Simulation summary

HSE06@PBE predicts that AlGa5P2As4 (space group R3, no. 146) (at 4 GPa) has a theoretical band gap E_g of 1.82 eV. Experiment gives AlLaO3 (R-3c) a band gap of 5.6 eV (single crystal, optical measurement). r2SCAN+rVV10 gives AlLaO3 (space group P3m1, no. 156) a theoretical band gap E_g of 2.91 eV. GLLB-SC gives Mg2ZnO3 (space group P-3m1) (-3% uniaxial strain along [0001]) a theoretical band gap E_g of 5.83 eV. WC predicts that VGaSr2O6 (space group Fm-3m, no. 225) has a theoretical band gap E_g of 1.45 eV. HSE06@PBE gives LiNa5S6 (space group Amm2, no. 38) (at 0.5 GPa) a theoretical band gap E_g of 1.77 eV. DFT (PBEsol) gives a sheet of ZrHfSe2Te2 (uniaxial strain of +1.5% parallel to the shortest primitive vector) a theoretical band gap E_g of 0.00 eV. SCAN predicts that PbTiO3 (space group Pm-3m) (on the lattice of PbZrO3) has a theoretical band gap E_g of 1.91 eV. HSE03 gives a sheet of Ga3P2N a theoretical band gap E_g of 2.06 eV. When unstrained SrTiO3 (Pm-3m) is measured, the band gap is 3.2 eV (powder, photoelectrochemical photocurrent spectrum). DFT (PBE) predicts that cubic SrTiO3 (space group Pm-3m) (+2% uniaxial strain along [110], other dimensions held) has a theoretical band gap E_g of 1.76 eV. HSE06 hybrid DFT gives a sheet of AgCrP2Se6 (+1.2% uniaxial strain in its plane, at right angles to a shortest lattice vector) a theoretical band gap E_g of 1.82 eV. RPBE gives ScGaBN3 (space group P3m1, no. 156) (using the GaAlBN3 cell parameters) a theoretical band gap E_g of 2.58 eV. DFT (PBEsol) gives Cd3S2Se (space group P3m1, no. 156) a theoretical band gap E_g of 0.63 eV. DFT (PBE) gives SnPbSr2O6 (space group C2/m, no. 12) (using the Ba2PbSnO6 cell parameters) a theoretical band gap E_g of 0.56 eV. DFT (PBE) gives cubic spinel Ge3N4 a theoretical band gap E_g of 1.70 eV. DFT (PBEsol) predicts that Ga2In3Sb5 (space group R3m, no. 160) (biaxial ε_∥ = -1%, (0001) plane) has a theoretical band gap E_g of 0.00 eV. In the lab, Sc2O3 (cubic, Ia-3) shows a band gap of 6.0 eV. LDA (VWN) predicts that Sc2O3 (space group P-3m1, no. 164) has a theoretical band gap E_g of 3.31 eV. HSE06 hybrid DFT gives SnCoCu2Se4 (space group C2, no. 5) (biaxial ε_∥ = +3%, (001) plane) a theoretical band gap E_g of 0.72 eV. r2SCAN meta-GGA predicts that WAlN2 (space group P3m1) (+3% biaxial strain in the (0001) plane) has a theoretical band gap E_g of 0.00 eV. TPSS gives AlScO3 (space group R32, no. 155) a theoretical band gap E_g of 4.63 eV. When WTe2 (1T') is measured, the band gap is 0.06 eV (monolayer, film, epitaxial, approximate, spin-orbit gap, STS and ARPES). rev-vdW-DF2 predicts that 2H-WTe2 (biaxial ε_∥ = +1.5%, (0001) plane) has a theoretical band gap E_g of 0.77 eV. DFT (PBE) predicts that Sm2Hf2O7 (space group Fd-3m) (remark: doubtful: the gap is so narrow that the bands may be crossed or inverted) has a theoretical band gap E_g of 0.14 eV. LDA (VWN) predicts that CoMnO3 (space group R-3) (+1.6% biaxial strain in the (0001) plane) (remark: not the ground state) has a theoretical band gap E_g of 0.00 eV. LAK gives a sheet of Sn2ZrS6 a theoretical band gap E_g of 1.60 eV. HSE06@PBE predicts that MgCd4ZnS6 (space group P3m1) (-1.2% biaxial strain in the (10-10) plane) has a theoretical band gap E_g of 2.33 eV.